Calculated properties

Task: estimate the DFT-PBE result for PdNiGe (11$\bar{2}$0) (space group P3m1, No. 156) (6.1 Å film).
Answer: mean nearest-neighbour distance 2.392 angstrom, slab thickness d between the centres of the outermost atoms 5.111 angstrom and minimum interatomic distance 2.231 angstrom

Q: What does DFT-PBE give for Co$_6$PdPtSi$_8$ (space group R3, No. 146) (remark: doubtful: it includes the strain energy of another functional's geometry)?
A: The mixing energy relative to Co$_3$PtSi$_4$ and Co$_3$PdSi$_4$ in the R3 structure is -0.406 meV per atom.

Q: What does rev-vdW-DF2 give for neutral antisite Te on the Hf sublattice in HfMoSe3Te (space group No. 156) (calculated in a cell of 24 atoms)?
A: The D(E) averaged from about 0.4 eV below to about 0.4 eV above E$_F$ is 0.343 states/eV per atom.

Task: estimate the PBE+D3 result for a neutral N vacancy (site 6 of 8) in SnGeSi4N8 (space group Pm) (28-atom cell, from the pure elements) (remark: doubtful: it includes the strain energy of another functional's geometry).
Answer: E$_f$ 5.07 eV

Q: What does DFT-PBEsol give for AgGaSSe (space group Cc, No. 9)?
A: The heat of formation is -0.46 eV per atom.

Task: estimate the DFT-PBE result for V$_2$B$_3$ (space group Cmcm, No. 63).
Answer: D(E) averaged from about 0.2 eV below to about 0.2 eV above E$_F$ 0.404 states/eV per atom

Task: estimate the DFT-PBEsol result for a neutral missing Ti atom (VTi) in ThTiB$_4$ (space group Cmmm, No. 65) (24-atom cell, from the pure elements).
Answer: E$_f$ 4.34 eV

Task: estimate the DFT-PBEsol result for a (110) film of NiPd (about 8 Å thick ({100} on the underlying cubic axes)).
Answer: net magnetization 0.56 μB/atom

Q: What does DFT-r2SCAN give for a (110) film of MgTe (about 12 Å thick, with Se for the outermost Te)?
A: The calculated band gap is 1.10 eV.

Task: estimate the DFT-PBEsol result for the (001) surface of rock-salt ThN (space group Fm-3m) (12.8 Å film).
Answer: specific surface energy 1.35 J/m^2

Q: What does DFT (LDA) give for ordered Sn$_{0.5}$Ge$_{0.5}$Al$_{0.5}$In$_{0.5}$O$_3$ (space group R3, No. 146)?
A: The hole effective mass m$_h$* harmonically averaged over directions is 1.526 m_0.

Q: What does PBE+D3 give for a neutral missing Se atom (VSe) (next to 3 Ga) in ordered In$_{0.5}$Ga$_{0.5}$S$_{0.5}$Se$_{0.5}$ (space group P3m1, No. 156) (32-atom cell, from the pure elements) (remark: doubtful: it includes the strain energy of another functional's geometry)?
A: The E$_f$ is 2.90 eV.

Task: estimate the DFT-PBEsol result for TiS (11$\bar{2}$0) (space group P$\bar{6}$m2, No. 187) (11.4 Å film) (remark: doubtful: it includes the strain energy of another functional's geometry).
Answer: specific surface energy 1.93 J/m^2

Q: What does DFT-r2SCAN give for a neutral missing Nb atom (VNb) in NbSi$_2$ (space group P3$_2$12, No. 153) (27-atom cell)?
A: The D(E) averaged from about 0.4 eV below to about 0.4 eV above E$_F$ is 0.311 states/eV per atom.

Task: estimate the DFT-PBEsol result for the (10-10) surface of Li6SbAs (space group R-3m) (3.9 Å film).
Answer: mean nearest-neighbour distance 2.494 angstrom, slab thickness d between the centres of the outermost atoms 5.830 angstrom and minimum interatomic distance 2.400 angstrom

Task: estimate the DFT-r2SCAN result for neutral antisite Pd on the Ge sublattice (PdGe) (next to 6 Ni and 2 Si) in PdNi$_7$Ge$_4$Si$_4$ (space group Pm, No. 6) (32-atom cell).
Answer: average outward displacement of the defect's nearest neighbors 0.078 angstrom and maximum host-atom displacement 0.224 angstrom

Q: What does SevenNet-0 (machine-learned potential) give for ordered Ba$_{0.5}$Ca$_{0.5}$PbTi$_2$O$_6$ (space group Amm2, No. 38)?
A: The modulus of rigidity (Hill average) is 39.86 GPa, the E$_{VRH}$ is 98.31 GPa, the highest zone-center phonon frequency of the computed cell is 793.0 1/cm, the mixing energy relative to BaPbTi$_2$O$_6$ and CaPbTi$_2$O$_6$ in the Pmm2 structure is -2.002 meV per atom, the Hill-averaged Poisson ratio is 0.233 and the polycrystalline P-wave velocity is 4.437 km s⁻¹.

Task: estimate the DFT-r2SCAN result for MgYGa (10$\bar{1}$0) (space group P$\bar{6}$2m, No. 189) (12.3 Å film) (remark: doubtful: it includes the strain energy of another functional's geometry).
Answer: specific surface energy 1.44 J/m^2

Q: What does PBE+D3(BJ) give for ordered MgBr$_{1.5}$Cl$_{0.5}$ (space group Cm, No. 8)?
A: The mean electronic dielectric constant ε$_∞$ is 3.285 and the long-wavelength refractive index n$_∞$ averaged over polarisation directions is 1.812.

Task: estimate the rSCAN result for ZrNbCN (110) (space group P4/mmm, No. 123) (4.6 Å film).
Answer: work function φ 2.83 eV

Task: estimate the DFT-PBE result for the (001) surface of Ti (space group Fm-3m) (4.1 Å film) (remark: doubtful: it includes the strain energy of another functional's geometry).
Answer: specific surface energy 1.43 J/m^2
As measured, Ti (P63/mmc) has a mean surface energy of 1.7 J/m².

Q: What does DFT-PBE give for the (11-20) surface of Rb2PdC2 (space group P-3m1) (10.9 Å film)?
A: The mean nearest-neighbour distance is 2.104 angstrom, the slab thickness d between the centres of the outermost atoms is 8.357 angstrom and the minimum interatomic distance is 1.271 angstrom.

Task: estimate the HSE06@PBE result for ordered W$_{0.5}$Mo$_{0.5}$S$_{0.5}$Se$_{1.5}$ (space group P3m1, No. 156).
Answer: calculated largest energy gap near the Fermi level 1.306 eV and calculated ε(lowest unoccupied) − ε(highest occupied) 1.306 eV

Task: estimate the DFT-PBE result for the (100) surface of Pt2Ge3 (space group Pnma) (8.2 Å film).
Answer: work function φ 4.80 eV

Q: What does vdW-DF2 give for RhCo (space group P6$_3$/mmc, No. 194) (remark: doubtful: it includes the strain energy of another functional's geometry)?
A: The heat of formation is 0.21 eV per atom.

Q: What does DFT-r2SCAN give for a sheet of InSbTe3?
A: The ionization potential (IP) is 5.08 eV.

Q: What does DFT-PBEsol give for Cl substituting for O in BaWO4 (space group C2/c) (1 in 16) (remark: doubtful: it relaxed to a cell whose proportions differ from the given one's by over 8%)?
A: The total magnetization of the cell is 1 μ_B and the largest local spin magnetic moment μ$_{spin}$ is 0.659 μ_B.

Task: estimate the DFT-PBEsol result for Nb$_2$CN (11$\bar{2}$0) (space group P3m1, No. 156) (4.9 Å film).
Answer: D(E) averaged from about 0.2 eV below to about 0.2 eV above E$_F$ 0.361 states/eV per atom

Task: estimate the DFT-PBEsol result for an In dopant on a Zn site (InZn) (site 1 of 2) in 4H-ZnS (1 in 16) (remark: doubtful: the moment doesn't fit the electron count, so bands are partly filled on this k-mesh).
Answer: total magnetization of the cell 0.669 μ_B and largest local spin magnetic moment μ$_{spin}$ 0.166 μ_B

Q: What does DFT-PBEsol give for Na2TaNbO6 (space group R3)?
A: The modulus of rigidity (Hill average) is 66.04 GPa, the E$_{VRH}$ is 168.7 GPa, the elastic constant C$_{11}$ is 232.3 GPa, the elastic constant C$_{12}$ is 74.29 GPa, the elastic constant C$_{13}$ is 76.21 GPa and the elastic constant C$_{33}$ is 218.2 GPa.

Q: What does DFT-HSE06 give for a Ca dopant on a Rb site (CaRb) (site 1 of 2) in Rb$_2$Sn$_2$O$_3$ (space group R$\bar{3}$m, No. 166) (1 in 8)?
A: The calculated largest energy gap near the Fermi level is 1.565 eV, the calculated ε(lowest unoccupied) − ε(highest occupied) is 0.000 eV and the largest local spin magnetic moment μ$_{spin}$ is 0.150 μ_B.

Q: What does PET-MAD-S 1.6 (machine-learned potential) give for rock-salt SnTe (space group Fm-3m)?
A: The volume per atom is 32.6 Å³ per atom.
Experiment gives it a volume of 31.55 Å³/atom (diffraction).